C₃Si₅ (Pm) by DFT (r2SCAN) -> average DOS within approximately ±0.2 eV of the Fermi level 0.122 states/eV per atom
NbMoS3 (P21/m) by SCAN -> average DOS within approximately ±0.2 eV of the Fermi level 0.314 states/eV per atom
Sr₂TiNbO₆ (P4/mmm), (001)-plane biaxial strain: +1% by DFT-PBEsol -> average DOS within approximately ±0.2 eV of the Fermi level 0.195 states/eV per atom, strain energy 2.831 meV/atom, mean in-plane stress σ_∥ (positive = tensile) 3.927 GPa
AlB2-type titanium diboride by DFT-PBE -> average DOS within approximately ±0.2 eV of the Fermi level 0.130 states/eV per atom, ⟨ρλ⟩ (orientational average) 23.19 10⁻¹⁶ Ω m², basal-plane ρλ 21.12 10⁻¹⁶ Ω m², ρ_0λ along c 28.83 10⁻¹⁶ Ω m²
Au₂In (P6₃/mmc) by AM05 -> average DOS within approximately ±0.2 eV of the Fermi level 0.248 states/eV per atom
WMo₂C₃ (P6̄m2), [11̄00] axis strained uniaxially by +1% by DFT (r2SCAN) -> average DOS within approximately ±0.2 eV of the Fermi level 0.186 states/eV per atom, strain energy 1.886 meV/atom, tension-positive uniaxial stress 5.885 GPa
1T-platinum diselenide (P3̄m1) by DFT (LDA) -> average DOS within approximately ±0.2 eV of the Fermi level 0.257 states/eV per atom
Ti₃Mn₃InSb (Amm2), (001)-plane biaxial strain: +1.6% by AM05 (remark: doubtful) -> average DOS within approximately ±0.2 eV of the Fermi level 0.874 states/eV per atom, electron spin polarization in an energy window around E_F -12.22 %, maximum atom-resolved spin moment 2.449 μ_B
rock-salt zirconium nitride by vdW-DF-cx -> average DOS within approximately ±0.2 eV of the Fermi level 0.327 states/eV per atom, average Fermi velocity 10.43 10⁵ m/s, arithmetic mean of the Voigt and Reuss shear moduli 161.6 GPa, E_Hill 404.9 GPa, single-crystal elastic constant C11 594.3 GPa, single-crystal elastic constant C12 112.7 GPa; vs measured: shear modulus = 157 GPa (cubic rocksalt), Young's modulus = 510 GPa (fcc), C11 = 471 GPa (295 K, neutron scattering), C12 = 88 GPa (rock salt)
SrBeTiPb₂ (P4/nmm), (001)-plane biaxial strain: -0.75% by DFT-PBEsol (remark: doubtful) -> average DOS within approximately ±0.2 eV of the Fermi level 0.695 states/eV per atom, maximum atom-resolved spin moment 0.775 μ_B
NbO₂ (niobium dioxide) (P4₂/mnm), lattice fixed to that of VO₂ by DFT (LDA) -> average DOS within approximately ±0.2 eV of the Fermi level 0.480 states/eV per atom
Zr₃C (P6₃22), lattice fixed to that of Zr₃O by RPBE -> average DOS within approximately ±0.2 eV of the Fermi level 0.963 states/eV per atom
NbMoS₃Se (P3m1) by rev-vdW-DF2 -> average DOS within approximately ±0.2 eV of the Fermi level 0.469 states/eV per atom
NdRh₃C (Pm3̄m), (001)-plane biaxial strain: -1.5% by revPBE (remark: doubtful) -> average DOS within approximately ±0.2 eV of the Fermi level 0.182 states/eV per atom
Ga2Al2N3As (P3m1), +1.2% shear strain between [0001] and [1-100] by PBE+D3(BJ) (remark: doubtful: the average over energy may be far from the value at the Fermi level itself, and can even change the other way) -> average DOS within approximately ±0.2 eV of the Fermi level 0.112 states/eV per atom
TiNbGe₂ (Cmmm) by DFT-PBEsol -> average DOS within approximately ±0.2 eV of the Fermi level 0.533 states/eV per atom
L12 Pd3Fe (Pm-3m) by PW91 -> average DOS within approximately ±0.2 eV of the Fermi level 0.835 states/eV per atom, average Fermi velocity 2.841 10⁵ m/s, electron spin polarization in an energy window around E_F -48.79 %, maximum atom-resolved spin moment 3.297 μ_B; vs measured: ordered moment = 3 μB (for Fe, neutron diffraction)
ScBiFe2O6 (R3), spins ferromagnetic by vdW-DF-cx -> average DOS within approximately ±0.2 eV of the Fermi level 0.512 states/eV per atom, electron spin polarization in an energy window around E_F -99.85 %, maximum atom-resolved spin moment 3.606 μ_B
NbWS₄ (P6̄m2), (0001)-plane biaxial strain: -0.8% by GFN1-xTB (tight binding) -> average DOS within approximately ±0.2 eV of the Fermi level 0.720 states/eV per atom, strain energy 1.090 meV/atom, mean in-plane stress σ_∥ (positive = tensile) -1.552 GPa
TiIr₂PtSi₄ (Pm), [010] axis strained uniaxially by -1% by SCAN -> average DOS within approximately ±0.2 eV of the Fermi level 0.451 states/eV per atom
SrCaScGeO₆ (F4̄3m) by vdW-DF2 -> average DOS within approximately ±0.2 eV of the Fermi level 0.475 states/eV per atom
Cd₂SSe (P4/nmm) by DFT-PBE (remark: doubtful) -> average DOS within approximately ±0.2 eV of the Fermi level 0.091 states/eV per atom
Y₂Pd₂Pb (P4/mbm), [001] axis strained uniaxially by +0.5% by DFT (r2SCAN) (remark: doubtful) -> average DOS within approximately ±0.2 eV of the Fermi level 0.497 states/eV per atom
Pt₂PdTiSi₄ (Pm) by DFT-PBE -> average DOS within approximately ±0.2 eV of the Fermi level 0.582 states/eV per atom
NiZnInSn (P3m1) by DFT (r2SCAN) -> average DOS within approximately ±0.2 eV of the Fermi level 0.434 states/eV per atom, average Fermi velocity 8.152 10⁵ m/s
IrPtO₄ (P3̄m1) by WC -> average DOS within approximately ±0.2 eV of the Fermi level 0.442 states/eV per atom
Cu₂NbN₂Br (P6̄m2) by DFT (r2SCAN) -> average DOS within approximately ±0.2 eV of the Fermi level 0.667 states/eV per atom
L10 PtNi (P4/mmm), under an applied pressure of 16 GPa by DFT-PBEsol -> average DOS within approximately ±0.2 eV of the Fermi level 1.744 states/eV per atom
Ge₂SbScO₅ (P3m1) by rev-vdW-DF2 -> average DOS within approximately ±0.2 eV of the Fermi level 0.234 states/eV per atom
WMoN₂ (P3̄m1), shear strain of +1.5% between the [0001] and [11̄00] directions by DFT-PBE -> average DOS within approximately ±0.2 eV of the Fermi level 0.455 states/eV per atom, average Fermi velocity 7.158 10⁵ m/s, strain energy 1.984 meV/atom, σ_shear 4.146 GPa
rock-salt InP (Fm-3m) by DFT (r2SCAN) -> average DOS within approximately ±0.2 eV of the Fermi level 0.497 states/eV per atom, average Fermi velocity 6.979 10⁵ m/s, arithmetic mean of the Voigt and Reuss shear moduli 42.12 GPa, E_Hill 108.5 GPa, single-crystal elastic constant C11 166.0 GPa, single-crystal elastic constant C12 45.35 GPa; vs measured: InP (F-43m): shear modulus = 34 GPa, Young's modulus = 89 GPa
NaCl-type molybdenum mononitride by DFT-PBE -> average DOS within approximately ±0.2 eV of the Fermi level 0.859 states/eV per atom, average Fermi velocity 5.919 10⁵ m/s, relative energy E_rel vs. the NiAs-type polymorph 384.4 meV/atom